Simulation summary

Task: estimate the r2SCAN result for the neutral point defect Gaᵢ in Ga₂InPAs₂ (space group #156) (36-atom cell).
Answer: theoretical maximum gap around the Fermi energy 0.376 eV and theoretical highest occupied to lowest unoccupied eigenvalue gap 0.000 eV

When undoped ZnSe (wurtzite, P63mc) is measured, the band gap is 2.8 eV (300 K, direct).
Q: What does PBEsol give for the point defect Re_{Zn} in wurtzite ZnSe (1 in 24) (remark: doubtful: the moment doesn't fit the electron count, so bands are partly filled on this k-mesh)?
A: The theoretical maximum gap around the Fermi energy is 1.067 eV and the theoretical highest occupied to lowest unoccupied eigenvalue gap is 0.000 eV.

Task: estimate the HSE06 result for Co₃RhSb₁₂ (space group #148).
Answer: theoretical maximum gap around the Fermi energy 0.528 eV and theoretical highest occupied to lowest unoccupied eigenvalue gap 0.528 eV

Task: estimate the PBEsol result for the neutral point defect Hᵢ in ordered Mg₀.₅Hg₀.₅Se (space group #11) (32-atom cell).
Answer: theoretical maximum gap around the Fermi energy 0.348 eV and theoretical highest occupied to lowest unoccupied eigenvalue gap 0.000 eV

Q: What does DD-RSH-CAM give for Fe substituting for Si in SrTiSi2O7 (space group Cmcm) (1 in 8) (remark: doubtful)?
A: The theoretical maximum gap around the Fermi energy is 4.259 eV.

Experiment gives undoped LaBr3 (P63/m) an optical gap of 5.4 eV (10 K, synchrotron luminescence excitation spectra).
Q: What does GW (G0W0@r2SCAN) give for Cl substituting for Br in hexagonal LaBr3 (space group P63/m) (1 in 18)?
A: The theoretical maximum gap around the Fermi energy is 5.937 eV and the theoretical highest occupied to lowest unoccupied eigenvalue gap is 5.937 eV.

Task: estimate the HSE06 result for VAgK₂S₄ (space group #15).
Answer: theoretical maximum gap around the Fermi energy 2.371 eV and theoretical highest occupied to lowest unoccupied eigenvalue gap 2.371 eV

Task: estimate the HISS+SOC result for Cu2CdO4 (space group I41/a).
Answer: theoretical maximum gap around the Fermi energy 2.482 eV and theoretical highest occupied to lowest unoccupied eigenvalue gap 2.482 eV

In the lab, undoped Sr3Ti2O7 (layered perovskite, I4/mmm) shows a band gap of 3.2 eV.
Q: What does HSE06 give for Ba substituting for Sr (12-fold site) in Ruddlesden–Popper Sr3Ti2O7 (space group I4/mmm) (1 in 6)?
A: The theoretical maximum gap around the Fermi energy is 3.377 eV and the theoretical highest occupied to lowest unoccupied eigenvalue gap is 3.377 eV.

Task: estimate the HSE06 result for Hg₂Cd₄SeTe₅ (space group #156).
Answer: theoretical maximum gap around the Fermi energy 0.710 eV and theoretical highest occupied to lowest unoccupied eigenvalue gap 0.710 eV

Q: What does PBEsol0 give for ordered BeS₀.₅Se₀.₅ (space group #115)?
A: The theoretical maximum gap around the Fermi energy is 3.929 eV and the theoretical highest occupied to lowest unoccupied eigenvalue gap is 3.929 eV.

Task: estimate the M05 result for In5GaN6 (space group R3).
Answer: theoretical maximum gap around the Fermi energy 1.853 eV and theoretical highest occupied to lowest unoccupied eigenvalue gap 1.853 eV

Task: estimate the HISS result for GaPSe₄ (space group #2).
Answer: theoretical maximum gap around the Fermi energy 2.103 eV and theoretical highest occupied to lowest unoccupied eigenvalue gap 2.103 eV

As measured, undoped ZnGeP2 (I-42d) has a band gap of 2.0 eV (single crystal, absorption edge and electroreflectance).
Q: What does r2SCAN+D3(BJ)-ATM give for Cd substituting for Ge in chalcopyrite ZnGeP2 (space group I-42d) (25% Cd)?
A: The theoretical maximum gap around the Fermi energy is 0.866 eV and the theoretical highest occupied to lowest unoccupied eigenvalue gap is 0.000 eV.

Task: estimate the HSE06+D3(BJ) result for the point defect P_{O} in AsOF (space group #14) (12.5% P) (remark: doubtful).
Answer: theoretical maximum gap around the Fermi energy 2.179 eV

Q: What does HSE06 give for Cr₅KS₈ (space group #12) (remark: not the ground state)?
A: The theoretical maximum gap around the Fermi energy is 1.730 eV, the theoretical highest occupied to lowest unoccupied eigenvalue gap is 1.730 eV and the highest spin moment of any atom is 2.983 μ_B.

As measured, undoped In2S3 (I41/amd) has a band gap of 2.12 eV (powder, optical characterisation).
Task: estimate the PBEsol result for the point defect Se_{S} (2-fold site) in In₂S₃ (space group #109) (1 in 18).
Answer: theoretical maximum gap around the Fermi energy 1.739 eV and theoretical highest occupied to lowest unoccupied eigenvalue gap 1.739 eV

Task: estimate the evGW@r2SCAN result for the neutral point defect Hgᵢ in Zn₂HgMg₂Te₅ (space group #44) (30-atom cell).
Answer: theoretical maximum gap around the Fermi energy 1.853 eV and theoretical highest occupied to lowest unoccupied eigenvalue gap 1.853 eV

Task: estimate the HSE06 result for the point defect Se_{Ge} in beta-Ge₃N₄ (space group #176) (1 in 18).
Answer: theoretical maximum gap around the Fermi energy 2.278 eV and theoretical highest occupied to lowest unoccupied eigenvalue gap 2.278 eV

Q: What does TPSS give for the neutral point defect V_{S} (site 3 of 3) in HgCd₅S₃Se₃ (space group #156) (36-atom cell)?
A: The theoretical maximum gap around the Fermi energy is 0.764 eV and the theoretical highest occupied to lowest unoccupied eigenvalue gap is 0.764 eV.

Experiment gives Sb2Te3 (R-3m) a band gap of 0.3 eV (300 K).
Q: What does HSE06 give for alpha-Sb₂Te₃?
A: The theoretical maximum gap around the Fermi energy is 0.451 eV and the theoretical highest occupied to lowest unoccupied eigenvalue gap is 0.451 eV.

Q: What does PBEsol give for As substituting for N in AgBC4N4 (space group P-43m) (1 in 16)?
A: The theoretical maximum gap around the Fermi energy is 3.456 eV and the theoretical highest occupied to lowest unoccupied eigenvalue gap is 3.456 eV.

As measured, Ga2ZnSe4 (I-42m) has a band gap of 2.32 eV (defective stannite, single crystal, 298 K, optical absorption).
Q: What does PBE0-1/3 give for defect stannite Ga₂ZnSe₄?
A: The theoretical maximum gap around the Fermi energy is 3.296 eV and the theoretical highest occupied to lowest unoccupied eigenvalue gap is 3.296 eV.

Q: What does HSE06 give for Sn2Ge3Te5 (space group R3m)?
A: The theoretical maximum gap around the Fermi energy is 0.646 eV and the theoretical highest occupied to lowest unoccupied eigenvalue gap is 0.646 eV.